DFT results

crystal  space group  functional  V/N [Å³/atom]  expt.
ordered GaAs<sub>0.5</sub>Sb<sub>0.5</sub>  P3m1  DFT-PBE  26.8  -
Sn<sub>4</sub>KP<sub>3</sub>O<sub>12</sub>  R3c  LAK  17.3  volume = 16.74 Å³/atom (293 K, diffraction)